Computed values

Task: estimate the PBE result for CuGaBTe4 (space group I-4) (-1% uniaxial strain along [001]).
Answer: average transverse strain 0.244 %

Task: estimate the PET-OMat-S+D3(BJ) (machine-learned potential) result for InAlSn2O6 (space group R3) (-1% biaxial strain in the (0001) plane).
Answer: V/N 12 Å^3/atom

Task: estimate the PBE result for Zn5S4Se (space group R3m) (remark: doubtful: it includes the strain energy of another functional's geometry).
Answer: formation energy from the elements -0.8 eV per atom

Task: estimate the PBE result for BaCaF2Cl2 (space group R-3m).
Answer: m_h* (harmonic average over directions) 4.445 m_e

Q: What does MEAM (force field) give for MnFe3 (space group P2/m)?
A: The V/N is 12 Å^3/atom.

Q: What does r²SCAN give for Al2GeSiO7 (space group Cm) (remark: doubtful: it includes the strain energy of another functional's geometry)?
A: The formation energy from the elements is -2.8 eV per atom.

Q: What does PBEsol give for HfTiV2O8 (space group C222) (-0.5% biaxial strain in the (010) plane)?
A: The mean density of states in a window of roughly ±0.4 eV centred on E_F is 0.427 states/eV per atom, the electron spin polarization in an energy window around E_F is 89.29 %, the highest spin moment of any atom is 0.958 μ_B, the strain energy is 0.603 meV/atom and the average in-plane stress (tensile positive) is -1.504 GPa.

Q: What does r²SCAN give for Y2SnSiO7 (space group Cm)?
A: The average electron effective mass is 0.52 m_e.

Q: What does LDA give for a sheet of Mo2S3Se (-0.5% biaxial strain in its plane) (remark: doubtful)?
A: The electron affinity is 4.0 eV.

Q: What does PBEsol give for La2AgAl (space group P4/mmm) (at 6 GPa)?
A: The mean carrier speed at the Fermi energy is 3.535 10⁵ m/s.

Q: What does HSE06 give for LiGaO2 (space group P63/mmc)?
A: The computed minimum vertical band gap is 4.702 eV.
In experiments on LiGaO2 (Pna21), the band gap is 5.6 eV (powder, optical band gap).

Q: What does rigid-ion Morse (force field) give for NiO (space group R-3m) (+1.2% biaxial strain in the (11-20) plane)?
A: The V/N is 9 Å^3/atom.
Experimentally, unstrained NiO (Fm-3m) has a volume of 9.08 Å³/atom (diffraction).

Task: estimate the r²SCAN result for Hf3GeO8 (space group Cmmm) (at 3 GPa).
Answer: V/N 10 Å^3/atom

Task: estimate the PBE result for Cs3CoBr5 (space group I4/mcm) (-1% biaxial strain in the (001) plane).
Answer: net magnetic moment μ 0.3 μ_B/atom

Q: What does MACE-MPA-0 (machine-learned potential) give for Sr2TiGeO6 (space group Fm-3m)?
A: The lowest zone-center optical phonon frequency (negative if imaginary) is 32.43 cm⁻¹.

Q: What does LDA give for SiSSe (space group P3m1) (on the lattice of GeSSe)?
A: The computed minimum vertical band gap is 1.280 eV.